DFT results

Crystal, Space group, Case, Functional, Remark, Result, measured
TaP, I41md, -, DFT-PBEsol, -, "elastic tensor component C44 117.5 GPa; VRH Poisson's ratio 0.266; speed of sound (longitudinal, polycrystalline) 5.797 km s⁻¹; polycrystalline transverse sound velocity 3.272 km s⁻¹; Debye temperature from elastic constants 434.9 K", -
Zn3HgSe4, Pmm2, -, SevenNet-l3i5 (machine-learned potential), without LO-TO splitting, maximum zone-center phonon frequency (no LO-TO splitting) 201 cm-1, -
Pb₃CdSeTe₃, Cm, -, DFT-HSE06, -, calculated direct band gap 1.252 eV, -
MgK₂SnS₄, P4̄2m, -, DFT-PBEsol, -, volume 29.5 Å^3/atom, -
Kr (krypton), R3̄m, -, HSE06+D3, -, calculated direct band gap 8.647 eV; Voigt–Reuss–Hill shear modulus 0.87 GPa; Hill-averaged Young's modulus 2.22 GPa; structural energy difference ΔE relative to the fcc phase 0.05 meV per atom; VRH Poisson's ratio 0.272, "Kr (solid, Fm-3m): band gap 11.6 eV (single crystal)"
KYFeCl₆, P312, -, PBEsol+DMFT, -, calculated bandgap energy 3.12 eV, -
SrAg₂Te₂, C2/c, -, DFT (LDA), -, hole eff. mass (directional harmonic avg.) 0.332 m_e, -
C₂H₂N₂S₂, Pbca, at a pressure of 1.5 GPa, CHGNet 0.3.0+D3(BJ) (machine-learned potential), doubtful: it relaxed to a cell whose proportions differ from the given one's by over 8%; without LO-TO splitting, maximum zone-center phonon frequency (no LO-TO splitting) 2976 cm-1, -
Ti7Co, Pm-3, -, MACE-MPA-0 (machine-learned potential), -, formation enthalpy 0.00 eV/atom, -
Ca3WO6, P21/c, -1.2% uniaxial strain along [100], DFT-PBEsol, -, calculated bandgap energy 3.18 eV, "unstrained Ca3WO6 (P21/c): band gap 3.6 eV (powder, diffuse reflectance)"
Co₂Pd₂Cu, I4mm, -, DFT-PBEsol, -, volume 12.3 Å^3/atom, -
CaCd₃Se₂Te₂, P3m1, -, WC, -, formation enthalpy -0.66 eV/atom, -